DFT results

Task: estimate the optB88-vdW result for vanadyl molybdate (space group P4/n, tetragonal).
Answer: lattice constant a 6.610 Å and lattice parameter c 4.318 Å
Measurements on VMoO5 (P4/n) find a = 6.608, c = 4.265 Å (diffraction).

Task: estimate the r2SCAN meta-GGA result for platinum.
Answer: lattice constant a 3.940 Å
In the lab, it shows a = 3.916 Å (fcc, 293 K).

Task: estimate the optB88-vdW result for uranium diarsenide (space group P4/nmm, tetragonal).
Answer: lattice constant a 3.979 Å and lattice parameter c 8.125 Å
When it is measured, a = 3.954, c = 8.116 Å (Cu2Sb type (C38), X-ray powder diffraction).

Q: What does r2SCAN meta-GGA give for wurtzite CdSe (space group P63mc)?
A: The lattice constant a is 4.339 Å and the lattice parameter c is 7.071 Å.
When CdSe (P63mc) is measured, a = 4.3 Å (hexagonal, point group 6mm, single crystal).

Task: estimate the HSEsol result for iridium triarsenide (space group Im-3, cubic).
Answer: lattice constant a 8.421 Å
Experiment gives it a = 8.467 Å.

Q: What does r2SCANh give for antifluorite lithium sulfide (space group Fm-3m, cubic)?
A: The lattice constant a is 5.684 Å.
In the lab, Li2S (Fm-3m) shows a = 5.719 Å (fluorite).

Q: What does optB88-vdW give for Pb (space group Fm-3m)?
A: The lattice constant a is 5.024 Å.
Experiment gives it a = 4.939 Å (fcc, 293 K).

Q: What does RPBE give for C14 zirconium dialuminide (space group P63/mmc, hexagonal)?
A: The lattice constant a is 5.331 Å and the lattice parameter c is 8.819 Å.
As measured, it has a = 5.282, c = 8.748 Å (Zn2Mg type).

Task: estimate the r2SCAN meta-GGA result for Bi2Mo3O12 (space group P21/c).
Answer: lattice constant a 7.712 Å, unit-cell edge length b 11.462 Å, lattice parameter c 11.944 Å and β angle 114.62 degrees

Q: What does BEEF-vdW give for orthorhombic Ag8S6Si (remark: it relaxed far from the starting structure)?
A: The lattice constant a is 15.390 Å, the unit-cell edge length b is 7.668 Å and the lattice parameter c is 10.796 Å.
In the lab, it shows a = 15.024, b = 7.428, c = 10.533 Å (diffraction, on the paper's own axes).

Q: What does r2SCAN meta-GGA give for HgCr2Se4 (space group Fd-3m)?
A: The lattice constant a is 10.829 Å.
In the lab, it shows a = 10.737 Å (cubic spinel, 300 K, X-ray diffraction).

Q: What does AM05 give for orthorhombic lanthanum gallate (space group Pnma, orthorhombic)?
A: The lattice constant a is 5.510 Å, the unit-cell edge length b is 7.780 Å and the lattice parameter c is 5.501 Å.
In experiments on LaGaO3 (Pnma), a = 3.875 Å (perovskite, on the paper's own axes).

Task: estimate the rVV10 result for CdCl2 (space group R-3m).
Answer: lattice constant a 3.894 Å and lattice parameter c 17.291 Å
In experiments on it, a = 3.854, c = 17.46 Å (hexagonal).

Q: What does GGA-PBEsol give for CdCl2-type NiCl2 (space group R-3m)?
A: The lattice constant a is 3.421 Å and the lattice parameter c is 18.115 Å.
Measurements on it find a = 3.481, c = 17.3 Å (CdCl2 type, 298 K).

Q: What does GGA-PBEsol give for GdPt (space group Pnma, orthorhombic)?
A: The lattice constant a is 7.047 Å, the unit-cell edge length b is 4.470 Å and the lattice parameter c is 5.557 Å.
In experiments on it, a = 7.164, b = 4.458, c = 5.574 Å (diffraction, on the paper's own axes).

Task: estimate the SCAN result for beta-UO3 (space group P21) (remark: it relaxed far from the starting structure).
Answer: lattice constant a 4.058 Å, unit-cell edge length b 14.138 Å, lattice parameter c 10.550 Å and β angle 93.87 degrees

Task: estimate the B3LYP result for tetragonal thallium monoselenide (space group I4/mcm, tetragonal).
Answer: lattice constant a 8.494 Å and lattice parameter c 7.261 Å
Experimentally, it has a = 8.036, c = 7.014 Å (TlSe type (tI16)).

Task: estimate the r2SCAN+rVV10 result for inverse Heusler CoFe2Si.
Answer: lattice constant a 5.551 Å
Measurements on CoFe2Si (F-43m) find a = 5.64 Å (polycrystal, 295 K, powder X-ray diffraction).

Q: What does B3LYP give for BaNd2CuO5 (space group P4/mbm)?
A: The lattice constant a is 6.789 Å and the lattice parameter c is 5.891 Å.
Experimentally, it has a = 6.695, c = 5.819 Å (diffraction).

Task: estimate the r2SCAN0 result for B2CaO8Si2 (space group Pnma, orthorhombic).
Answer: lattice constant a 8.003 Å, unit-cell edge length b 7.698 Å and lattice parameter c 8.730 Å
In experiments on it, a = 8.038, b = 7.73, c = 8.752 Å (diffraction, on the paper's own axes).

Task: estimate the r2SCAN meta-GGA result for CdI2-type VCl2 (space group P-3m1).
Answer: lattice constant a 3.576 Å and lattice parameter c 6.089 Å
In experiments on it, a = 3.6, c = 5.84 Å (CdI2 type, 298 K).

Task: estimate the PBE+D3 result for A15 IrTi3 (space group Pm-3n, cubic).
Answer: lattice constant a 4.947 Å
Measurements on IrTi3 (Pm-3n) find a = 5.008 Å (A15).

Q: What does BLYP give for hauerite (MnS2) (space group Pa-3)?
A: The lattice constant a is 6.160 Å.
Experimentally, it has a = 6.108 Å (C2 (pyrite type), diffraction).

Task: estimate the r2SCANh result for Bi3CsSe5 (space group Pnma, orthorhombic).
Answer: lattice constant a 22.937 Å, unit-cell edge length b 4.174 Å and lattice parameter c 12.478 Å
As measured, it has a = 22.74, b = 4.171, c = 12.472 Å (293 K, diffraction, on the paper's own axes).

Task: estimate the revPBE+D3 result for B3Ba5FO9 (space group Pnma, orthorhombic).
Answer: lattice constant a 7.636 Å, unit-cell edge length b 14.910 Å and lattice parameter c 10.347 Å
In experiments on it, a = 7.608, b = 14.83, c = 10.287 Å (orthorhombic, Sr5(BO3)3F type, Pnma setting, X-ray diffraction, on the paper's own axes).

Q: What does BLYP give for eulytite-type bismuth germanate?
A: The lattice constant a is 10.882 Å.
Experimentally, it has a = 10.513 Å (X-ray diffraction).

Task: estimate the r2SCAN+rVV10 result for manganocolumbite (manganese niobate).
Answer: lattice constant a 14.349 Å, unit-cell edge length b 5.737 Å and lattice parameter c 5.057 Å
Experiment gives it a = 14.424, b = 5.761, c = 5.084 Å (diffraction, on the paper's own axes).

Task: estimate the optB88-vdW result for delta-titanium hydride.
Answer: lattice constant a 4.419 Å
In experiments on it, a = 4.475 Å (cubic, 300 K).

Task: estimate the r2SCAN+D4 result for CuRbSe3Zr (space group Cmcm, orthorhombic).
Answer: lattice constant a 3.899 Å, unit-cell edge length b 15.181 Å and lattice parameter c 10.202 Å
Experiment gives it a = 3.895 Å (single crystal, 293 K, single-crystal X-ray diffraction, on the paper's own axes).

Q: What does BEEF-vdW give for osmium tetroxide (space group C2/c, monoclinic)?
A: The lattice constant a is 9.774 Å, the unit-cell edge length b is 4.733 Å, the lattice parameter c is 9.046 Å and the β angle is 116.59 degrees.

Q: What does vdW-DF2 give for praseodymium arsenide (space group Fm-3m, cubic)?
A: The lattice constant a is 6.243 Å.
Measurements on it find a = 6.009 Å (NaCl type).

Task: estimate the LAK result for rock-salt scandium nitride.
Answer: lattice constant a 4.528 Å
As measured, it has a = 4.5 Å (diffraction).